DFT results

At the PET-OMat-S (machine-learned potential) level, ordered Ge0.7Si0.3 [#160] (+3% axial strain in the [0001] direction) shows a ΔE vs. the undeformed cell of 8.421 meV atom⁻¹ and an applied uniaxial stress (σ > 0 for tension) of 3.898 GPa.

At the DFT (PBEsol) level, hcp indium [#194] (hcp (A3) input geometry) shows an atomic volume of 25.7 A^3/atom. Experimentally, In (I4/mmm) has a volume of 26.02 Å³/atom (diffraction).

At the DFT (PBE) level, Ga4NAs3 [#160] shows an electronic DOS in a window of about ±0.2 eV centered on the Fermi energy of 0.084 states/eV per atom.

According to WC, MnFeNi2 [Pmmm] (remark: not the ground state) has an electronic DOS in a window of about ±0.2 eV centered on the Fermi energy of 1.242 states/eV per atom, a Fermi velocity averaged over the Fermi surface of 2.242 10⁵ m/s, a spin polarization near EF of 40.08 % and a maximum site-projected spin moment of 2.256 μ_B.

According to DFT (PBEsol), ScIn2GaO6 [R3] (-1% uniaxial strain along [1-100]) (remark: doubtful) has a harmonic average of the effective mass of holes over crystal directions of 1.967 mₑ.

According to r2SCAN meta-GGA, rock-salt VC [Fm-3m] (+2% biaxial strain in the (001) plane) has a theoretical density of 5.679 g/cm³, a ⟨dNN⟩ of 2.056 Å, a shortest C–neighbor distance in the first coordination shell of 2.056 Å, a maximum distance from C to its first-shell neighbors of 2.116 Å and a relative change in the (001) interplanar spacing of -0.862 %. Experimentally, unstrained VC (NaCl type, Fm-3m) has a density of 5.8 g/cm³ (X-ray density).

At the PBE+U level, an ultrathin sheet of NiSnO2Cl2 (uniaxially strained by +0.75% along a shortest lattice vector) shows a net magnetization of 0.33 μB/atom.

At the DFT (PBEsol) level, rock salt magnesium sulfide (ε_biax = -1% in the (001) plane) shows a theoretical density of 2.733 g/cm³, a ⟨dNN⟩ of 2.564 Å, a shortest S–neighbor distance in the first coordination shell of 2.564 Å, a maximum distance from S to its first-shell neighbors of 2.604 Å and a relative change in the (001) interplanar spacing of 0.545 %. As measured, unstrained MgS (cubic, Fm-3m) has a density of 2.68 g/cm³ (theoretical density).

According to PET-OMAD-S (machine-learned potential), RbO4Cl [#216] (+2.4% biaxial (001) strain at constant perpendicular cell length) has a ΔE vs. the undeformed cell of 1.606 meV atom⁻¹ and an average of the two in-plane principal stresses (tension taken as positive) of 0.530 GPa.

At the DFT (PBE) level, Cu2Ni [#139] shows a Fermi velocity averaged over the Fermi surface of 4.402 10⁵ m/s.

According to AM05, Cr3Pt [#194] has a calculated band gap of 0.00 eV.

According to HSE03, Li2TiWO6 [P4/mmm] has a calculated minimum direct band gap of 1.818 eV.

According to PET-MAD-S 1.6 (machine-learned potential), Ba3Mg2Ta3Sb10 [#38] has an atomic volume of 26.9 A^3/atom.

At the HSEsol level, Li4GeSiS6 [#8] shows a calculated band gap of 3.35 eV.

At the DFT-LDA level, HgZnTe2 [P3m1] (+1.5% biaxial strain in the (0001) plane) shows a ΔE vs. the undeformed cell of 3.696 meV atom⁻¹ and an average of the two in-plane principal stresses (tension taken as positive) of 1.267 GPa.

At the DFT (PBEsol) level, HfNbO4 [#14] (remark: doubtful: it includes the strain energy of another functional's geometry) shows a total-energy difference E − E_R-3m of -41.49 meV atom⁻¹.

At the non-SCC DFTB (tight binding) level, alpha-quartz silica [#152] (ε_biax = -1% in the (0001) plane) shows a ΔE vs. the undeformed cell of 0.583 meV atom⁻¹ and an average of the two in-plane principal stresses (tension taken as positive) of -0.784 GPa.

At the SevenNet-0 (machine-learned potential) level, Pd8GeSi7 [Cm] (remark: doubtful: it relaxed to a cell whose proportions differ from the given one's by over 8%) shows a VRH shear modulus G of 27.37 GPa and a Hill Young's modulus EH of 76.68 GPa.

According to DFT (PBEsol), Cs2CuAsBr6 [P4/mmm] (at 1.5 GPa) has a unit cell dimension a of 5.198 Å, a c-axis length of 10.49 Å, a theoretical density of 5.174 g/cm³, a ⟨dNN⟩ of 2.800 Å, a shortest As–neighbor distance in the first coordination shell of 2.599 Å and a maximum distance from As to its first-shell neighbors of 2.627 Å.

According to DFT (PBEsol), PdNiGeSi [#99] (ε_biax = -1.6% in the (100) plane) has an electronic DOS in a window of about ±0.2 eV centered on the Fermi energy of 0.287 states/eV per atom, a ΔE vs. the undeformed cell of 2.926 meV atom⁻¹ and an average of the two in-plane principal stresses (tension taken as positive) of -2.751 GPa.

According to DFT (PBEsol), ZrRuN2 [#166] (+3% axial strain in the [11-20] direction) has a lowest optical phonon frequency at Γ (imaginary shown as negative) of 103.6 cm^-1.

According to WC, α-quartz germanium dioxide [#154] (-0.75% axial strain in the [1-100] direction) has a ΔE vs. the undeformed cell of 0.086 meV atom⁻¹ and an applied uniaxial stress (σ > 0 for tension) of -0.288 GPa.

At the DFT (PBE) level, Fe6VSi4 [#166] shows a net magnetization of 0.00 μB/atom.

At the PET-OMat-S (machine-learned potential) level, BaSc2ZrO6 [#123] shows a lowest optical phonon frequency at Γ (imaginary shown as negative) of -282.7 cm^-1.